DFT results

PET-OMAD-S (machine-learned potential) predicts that In<sub>4</sub>BSb<sub>5</sub> in No. 44 (+1% (001) biaxial strain, out-of-plane dimension fixed) has a lowest optical phonon at the zone centre (negative if imaginary) of 34.04 cm⁻¹.
AK13 gives CaSnN2 in I-42d a mean electronic relative permittivity of 5.354 and a long-wavelength refractive index (mean over directions) of 2.314.
HSE06+D3(BJ) gives ordered ZrSe<sub>1.5</sub>Te<sub>0.5</sub> in No. 156 a bulk modulus of 40 GPa.
PBEsol predicts that Mg2CdZnO4 in P-4m2 has a volume of 12.8 Å³ per atom.
r2SCAN gives Al<sub>3</sub>WTi<sub>2</sub> in No. 166 a volume of 16.2 Å³ per atom.
r2SCAN gives Ni<sub>3</sub>Pt<sub>2</sub> in No. 166 (remark: without LO-TO splitting) a top optical phonon of 272 cm⁻¹.
PET-OMat-S (machine-learned potential) gives AlAuV<sub>4</sub>C<sub>2</sub> in No. 187 an elastic constant C44 of 91.06 GPa, a Poisson's ratio (Hill average) of 0.260, a longitudinal speed of sound in a polycrystal of 6.245 km/s, a transverse speed of sound in a polycrystal of 3.557 km/s and an elastic Debye temperature of 509.6 K.
r2SCAN gives BiAg<sub>3</sub>Te<sub>4</sub> in No. 12 (remark: without LO-TO splitting) a top optical phonon of 161 cm⁻¹.
Experiment gives BaSe3 (P-421m) at ambient pressure a thermal conductivity of 1.07 W/(m K) (polycrystal, 295 K, total thermal conductivity of a semiconductor). r2SCAN gives BaSe3 in P-421m (at 1 GPa) a lowest optical phonon at the zone centre (negative if imaginary) of 62.04 cm⁻¹, a mean lattice thermal conductivity at 300 K of 1.298 W/(m K), a lattice thermal conductivity across the c axis at 300 K of 1.315 W/(m K), a lattice thermal conductivity along the c axis at 300 K of 1.264 W/(m K) and a mean lattice thermal conductivity at 300 K with a single isotope of each element of 1.307 W/(m K).
r2SCAN gives PbCsO<sub>6</sub>I in No. 149 (external pressure of 10 GPa) a computed band gap of 2.36 eV.
HSEsol gives AlSc<sub>2</sub>N<sub>3</sub> in No. 10 a computed band gap of 1.33 eV.
HSE06 gives Pt<sub>3</sub>NiTa<sub>6</sub> in No. 38 ((100)-plane biaxial strain: +1.5%) a volume of 16.8 Å³ per atom.
vdW-DF3-opt2 gives MgNaAgSnS4 in I-4 a volume of 24.8 Å³ per atom.
HSE06 gives Co3PtSi8 in Pm-3m a computed band gap of 0.00 eV.
rVV10 predicts that Sn<sub>3</sub>TeSe<sub>5</sub> in No. 146 ((0001)-plane biaxial strain: -0.75%) has a volume of 28.0 Å³ per atom.
r2SCAN predicts that InCuAgSc in No. 216 ((001)-plane biaxial strain: +2%) has a lowest optical phonon at the zone centre (negative if imaginary) of 99.24 cm⁻¹.
r2SCAN predicts that GaCuNi<sub>2</sub> in No. 123 (remark: doubtful) has a mean Fermi velocity of 3.980 10⁵ m/s.
HSE06+D3(BJ) predicts that V<sub>2</sub>MgCl<sub>6</sub> in No. 12 (remark: not the ground state) has a volume of 21.1 Å³ per atom.
LDA gives ordered LaSe<sub>0.75</sub>S<sub>0.25</sub> in No. 221 an energy of formation of -2.10 eV per atom.
HSE06 predicts that Hf<sub>2</sub>OS in No. 194 has a density of states within about 0.2 eV of the Fermi level of 0.253 states/eV per atom.
r2SCAN gives CuMgSr<sub>2</sub> in No. 99 (remark: doubtful) a resistivity from phonons at 300 K (in the basal plane) of 26.39 μΩ cm, a resistivity from phonons at 300 K (along c) of 20.79 μΩ cm, an electron-phonon coupling constant λ of 0.311 and an electrons' mean free path at 300 K of 9.244 nm.
r2SCAN gives Ag<sub>4</sub>Sr in No. 139 a density of 7.730 g/cm³, a mean distance to the nearest neighbour of 2.766 Å, a lattice constant a of 6.652 Å, a lattice constant c of 5.040 Å and a mean distance from the Ag site to its 10 nearest neighbours of 3.089 Å.
PBEsol gives AuLiPd<sub>6</sub>Pt<sub>4</sub> in No. 139 an energy of formation of -0.12 eV per atom.
r2SCAN+D3(BJ) gives Cd<sub>2</sub>K<sub>3</sub>Cl<sub>7</sub> in No. 139 (remark: without LO-TO splitting) a top optical phonon of 269 cm⁻¹.